We ran r2SCAN on Al1 C2 Sn1 Zr4 (P-6m2, no. 187) and found that its atomic volume is 17.7 Å^3/atom.
We ran r2SCAN+rVV10 on Bi3 Sb1 Te6 (P21/m, no. 11) and found that its atomic volume is 35.6 Å^3/atom.
When Sr8Mn15CdSb16 (Cm) is calculated with r2SCAN+rVV10, the atomic volume is 27.9 Å^3/atom.
We ran r2SCAN on Ni4 Sb2 Sc1 (P42/mnm, no. 136) and found that its atomic volume is 15.2 Å^3/atom.
We ran r2SCAN+rVV10 on F5 Sr1 Y1 (C2/c, no. 15) and found that its atomic volume is 13.4 Å^3/atom.
When iseite (Mn2Mo3O8) is calculated with HSE06, the atomic volume is 11.4 Å^3/atom. Experiment gives it a volume of 11.50 Å³/atom (diffraction).
When Al6 Hf1 Ti1 (P4/mmm, no. 123) is calculated with r2SCAN, the atomic volume is 16.4 Å^3/atom.
We ran r2SCAN on Al4 C5 Hf2 (P63mc, no. 186) and found that its atomic volume is 11.8 Å^3/atom.
We ran r2SCAN on ScRuAl (P-6m2) and found that its atomic volume is 17.0 Å^3/atom.
When Ag5 O4 Si1 (Pnnm, no. 58) is calculated with r2SCAN, the atomic volume is 14.2 Å^3/atom.
We ran r2SCAN on Ba5 Ir4 O18 V1 (P1, no. 1) and found that its atomic volume is 15.8 Å^3/atom.
We ran r2SCAN on antiperovskite Yb3SnO (Pm-3m, no. 221) and found that its atomic volume is 21.6 Å^3/atom. In the lab, Yb3SnO (Pm-3m) shows a volume of 22.63 Å³/atom (diffraction).